First-principles data

Within PET-OMat-S (machine-learned potential), rock-salt GaP (Fm-3m) (remark: without LO-TO splitting) is found to have a highest optical phonon frequency at Γ of 111 cm^-1. Experimentally, GaP (F-43m) has a highest zone-centre phonon of 366 cm⁻¹ (300 K, infrared reflectivity). MgSc3O (Pm-3m) (+4.5% shear strain between [110] and [001]) was studied in revTPSS, where its DOS near EF (about ±0.2 eV) equals 0.549 states/eV per atom, its strain-induced change in total energy equals 8.603 meV/atom and its tangential stress equals 3.430 GPa. LaGaSe2 (R-3m) was studied in GGA-PBEsol (remark: without LO-TO splitting), where its highest optical phonon frequency at Γ equals 159 cm^-1. Within r2SCAN meta-GGA, Ti2RhPtIn2 (#187) is found to have a heat of formation of -0.60 eV atom⁻¹. Ti3NiPd2Ge3 (#38) (+3% uniaxial strain along [100]) was studied in HSE06 hybrid DFT, where its DOS near EF (about ±0.2 eV) equals 0.302 states/eV per atom, its strain-induced change in total energy equals 5.771 meV/atom and its uniaxial stress (+ tensile, − compressive) equals 4.320 GPa. Within PET-OMat-S (machine-learned potential), La2NiZn (#38) (remark: without LO-TO splitting) is found to have a highest optical phonon frequency at Γ of 170 cm^-1. Within r2SCAN+rVV10, Sc2InC (#160) is found to have a cell volume per atom of 18.3 Å³ per atom. Within r2SCAN meta-GGA, rutile SnO2 (P42/mnm) (-3% uniaxial strain along [110]) is found to have a softest optical mode frequency at q = 0 (negative if unstable) of 96.60 cm^-1, a κl,avg (300 K) of 42.87 W/m·K, a phonon thermal conductivity κph in the plane normal to c at room temperature of 37.83 W/m·K, a phonon thermal conductivity along the c-axis at room temperature of 52.95 W/m·K and an average κL at room temperature (isotopically pure) of 45.10 W/m·K. Experimentally, unstrained SnO2 (P42/mnm) has a thermal conductivity of 30.3 W/(m K) (ceramic, 311 K, 98% SnO2, bulk density 6.62 g/cm3). Experimentally, unstrained SnO2 (rutile, P42/mnm) has a thermal conductivity of 55 W/(m K) (in the basal plane). Experimentally, unstrained SnO2 (tetragonal, P42/mnm) has a thermal conductivity of 51.4 W/(m K) (single crystal, along c, 298 K, laser flash). Within DFT-LDA, MgZn3S3Te (#31) is found to have a calculated direct band gap of 1.838 eV. Within r2SCAN meta-GGA, La2YInN (P4/mmm) is found to have a speed of sound (shear waves, polycrystal) of 2.786 km/s and a Debye temperature derived from elastic moduli of 311.7 K. Within PET-OMat-S (machine-learned potential), L10 AuCu (#123) is found to have a softest optical mode frequency at q = 0 (negative if unstable) of 147.2 cm^-1. Within evGW0@r2SCAN, Na3In2GaO6 (#162) (+1% uniaxial strain along [0001]) is found to have a calculated direct band gap of 4.244 eV. Within GGA-PBEsol, Sc2HfN3 (#71) is found to have a heat of formation of -2.10 eV atom⁻¹. Mo4N3 (#139) (on the lattice of Nb4N3) was studied in GAM, where its DOS near EF (about ±0.2 eV) equals 1.091 states/eV per atom. Within GGA-PBEsol, ScHfTaO6 (#102) (+4.5% uniaxial strain along [100]) is found to have a cell volume per atom of 12.1 Å³ per atom. Cu3Si2 (#166) was studied in TM (remark: doubtful: it includes the strain energy of another functional's geometry), where its heat of formation equals -0.02 eV atom⁻¹. Within GGA-PBEsol, WPt8 (#139) is found to have a stiffness matrix element C33 of 396.4 GPa, a stiffness matrix element C44 of 123.5 GPa, a Poisson's ratio (Voigt–Reuss–Hill average) of 0.351, a polycrystalline longitudinal sound velocity of 4.457 km/s, a speed of sound (shear waves, polycrystal) of 2.136 km/s and a Debye temperature derived from elastic moduli of 289.8 K. Co4PtNi (#191) (at 12 GPa) was studied in EAM (force field) (remark: without LO-TO splitting), where its highest optical phonon frequency at Γ equals 344 cm^-1. Within r2SCAN meta-GGA, AgSn2 (#225) (on the lattice of CuSn2) (remark: doubtful) is found to have a DOS near EF (about ±0.2 eV) of 0.405 states/eV per atom and a mean Fermi velocity ⟨vF⟩ of 12.05 10⁵ m/s. Within r2SCAN meta-GGA, B2 PdCu is found to have a DOS near EF (about ±0.2 eV) of 0.850 states/eV per atom and a mean Fermi velocity ⟨vF⟩ of 3.345 10⁵ m/s. MnCuZn6 (P4/mmm) (+1% biaxial strain in the (001) plane) was studied in r2SCAN meta-GGA, where its perpendicular strain ε⊥ along the (001) normal equals -1.466 %. Within PET-OMat-S (machine-learned potential), Ge2Si (P3m1) (-0.75% biaxial strain in the (0001) plane) is found to have a strain-induced change in total energy of 1.336 meV/atom and an avg. in-plane stress (+ = tension) of -1.277 GPa. Within TM, PtCoSi (#216) is found to have a DOS near EF (about ±0.2 eV) of 0.461 states/eV per atom and a mean Fermi velocity ⟨vF⟩ of 6.247 10⁵ m/s. Co2AgSi2 (P4/mbm) was studied in SCAN+rVV10 (remark: doubtful: it includes the strain energy of another functional's geometry), where its heat of formation equals -0.27 eV atom⁻¹.